LDA predicts that tetradymite Bi₂Te₂S (+1.12% shear strain between [1-100] and [0001]) (remark: doubtful: the gap is so narrow that the bands may be crossed or inverted) has a calculated energy band gap of 0.05 eV. When unstrained Bi2Te2S (R-3m) is measured, the band gap is 0.22 eV (polycrystal, from the Seebeck coefficient against temperature).
DD-RSH-CAM predicts that Cs₂SeI₄ in I4/mmm, no. 139 (+1.5% biaxial strain in the (001) plane) has a calculated energy band gap of 3.66 eV.